First-principles data

## NbMoGe4 in P4/mmm
DFT-PBEsol results
E_form: -0.31 eV atom⁻¹

## rock-salt AgCl, at 2 gigapascals
DFT (LDA) results
cell volume per atom: 18.7 A^3/atom
measured: AgCl (Fm-3m) at ambient pressure: volume = 21.33 Å³/atom (diffraction)

## PtRu3 in Pmmm, on the lattice of PtCu3
DFT-PBEsol results
calculated Eg: 0.00 eV

## MoWC2 in P-3m1
rSCAN results
average DOS within approximately ±0.2 eV of the Fermi level: 0.323 states/eV per atom

## CuInTe2 in I-42d, at 3 gigapascals
DFT-PBEsol results
relative volume change: -5.009 %

## beta′-AuZn
DFT-PBEsol results
K0: 143 GPa
measured: bulk modulus = 122 GPa (neutron scattering in a pressure cell)

## LaIrSi3 in I4mm
DFT-PBEsol results
E_form: -0.91 eV atom⁻¹

## B2 IrAl in Pm-3m
DFT-PBEsol results
crystallographic density Dx: 13.60 g cm⁻³
average distance from each atom to its closest neighbor: 2.590 Å
a-axis length: 2.991 Å
mean distance between the iridium site and the 8 closest atoms: 2.590 Å
measured: density = 13.709 g/cm³ (X-ray), a = 2.987 Å (B2, Ir-rich, nominal 49 at.% Al, powder metallurgy alloy, XRD)

## γ-TiAl in P4/mmm, biaxial ε∥ = -1.5%, (001) plane
DFT-PBEsol results
a-axis length: 2.756 Å
lattice parameter c: 4.099 Å
crystallographic density Dx: 3.993 g cm⁻³
average distance from each atom to its closest neighbor: 2.756 Å
minimum first-shell distance around Ti: 2.756 Å
first-shell Ti bond distance (max.): 2.828 Å
measured: TiAl (tetragonal P4/mmm): a = 2.831, c = 4.067 Å (phase in multiphase Ta-doped Ti-Al alloy, XRD Rietveld refinement); unstrained TiAl (γ, P4/mmm): density = 3.83 g/cm³

## WMoBSi in P3m1
PET-MAD-S 1.6 (machine-learned potential) results
cell volume per atom: 13.0 A^3/atom

## hexagonal Li3P in P63/mmc
DFT-PBEsol results
K0: 41 GPa
measured: bulk modulus = 30 GPa (hexagonal Na3As-type, powder, 300 K, XRD pressure-volume data)

## VSc in Pm-3m
MACE-MPA-0 (machine-learned potential) results
remark: not the ground state
E_form: 0.35 eV atom⁻¹

## C15 TaBe2
AM05 results
cell volume per atom: 11.3 A^3/atom

## Ga2AlPAs2 in I-4m2
DFT-PBEsol results
c13: 54.31 GPa
c33: 117.0 GPa
c44: 56.42 GPa
Poisson's ratio νH in the Hill approximation: 0.252
HV (empirical estimate): 6.739 GPa
longitudinal wave velocity of the polycrystalline aggregate: 5.536 km s⁻¹

## ordered LiI0.25Br0.75 in Pm-3m
DFT-PBEsol results
K0: 27 GPa

## alpha-B in R-3m
GW (G₀W₀@PBE) results
calculated Eg (direct): 2.252 eV
measured: B (amorphous): smallest direct gap = 2.08 eV (298 K, onset of direct absorption, tentative assignment, 0.37 um film, optical absorption)